Computed values

Q: What does PBE+D3(BJ) give for InBPSb (R3m) (pressurized to 3 GPa) (remark: without LO-TO splitting)?
A: The top zone-centre optical mode is 707 cm⁻¹.

Q: What does PBE give for zinc(II) oxide (ZnO) (P4_2/mmc) (remark: doubtful)?
A: The electronic DOS in a window of about ±0.2 eV centered on the Fermi energy is 0.044 states/eV per atom.

Q: What does r2SCAN give for tetradymite-type Bi2SeTe2 (R-3m) (remark: doubtful: it includes the strain energy of another functional's geometry)?
A: The energy difference ΔE with respect to the Cm phase is -104.8 meV per atom.

Q: What does MACE-MPA-0 (machine-learned potential) give for MgZnGa4O8 (F-43m) (remark: without LO-TO splitting)?
A: The top zone-centre optical mode is 651 cm⁻¹.

Q: What does HSE06@PBE give for a 2D sheet of platinum(IV) oxide (PtO2) (biaxially strained in plane by +1.6%)?
A: The calculated min. direct gap is 3.740 eV.

Task: estimate the PBE result for Pb3SiO (Pm-3m).
Answer: V/N 24.9 Å³ per atom

Q: What does RPBE+D3 give for HAsS3 (R-3) (remark: doubtful: it includes the strain energy of another functional's geometry)?
A: The E_f is 0.26 eV/atom.

Q: What does LDA give for ordered KTa0.5Nb0.5O3 (P4/mmm) (under uniaxial strain of +3% in the [100] direction)?
A: The lowest optical-branch frequency at the BZ center (negative for an imaginary mode) is -279.0 cm⁻¹.

Task: estimate the PBE result for CaMnPb2 (I4/mmm) (with the lattice vectors of SrMnPb2).
Answer: electronic DOS in a window of about ±0.2 eV centered on the Fermi energy 0.796 states/eV per atom, spin polarisation near the Fermi level -17.87 % and maximum site-projected spin moment 3.822 μ_B

Q: What does PBE give for CaPbTi2O6 (P4mm) (at 2.5 GPa)?
A: The V/N is 12.4 Å³ per atom.

Task: estimate the r2SCAN result for NbZrTi2Si4 (Pmmm).
Answer: electronic DOS in a window of about ±0.2 eV centered on the Fermi energy 0.488 states/eV per atom

Q: What does PBE give for MnCoPt3Pd3 (P-4m2)?
A: The total magnetic moment per atom is 0.97 μB per atom.

Q: What does PBE+D3(BJ) give for ordered W0.75Mo0.25S2 (Imm2) (+1.6% equibiaxial strain in (010), other strain components zero)?
A: The calculated E_gap is 0.78 eV.
Experiment gives W0.75Mo0.25S2 (alloy, P63/mmc) a band gap of 2.27 eV (1 layer, 300 K, scanning tunnelling spectroscopy).

Task: estimate the SevenNet-l3i5+D3(BJ) (machine-learned potential) result for ordered Mg0.8Cd0.2O (Immm) (pressurized to 2 GPa).
Answer: lowest optical-branch frequency at the BZ center (negative for an imaginary mode) 101.6 cm⁻¹

Q: What does r2SCAN give for Lu4Ti3O12 (R-3) (-1% biaxial strain parallel to (0001)) (remark: doubtful)?
A: The direction-averaged hole mass mh (harmonic mean) is 1.018 m0.

Task: estimate the PBEsol result for V3Sb2 (R-3m) (+1% biaxial strain parallel to (0001)).
Answer: electronic DOS in a window of about ±0.2 eV centered on the Fermi energy 0.884 states/eV per atom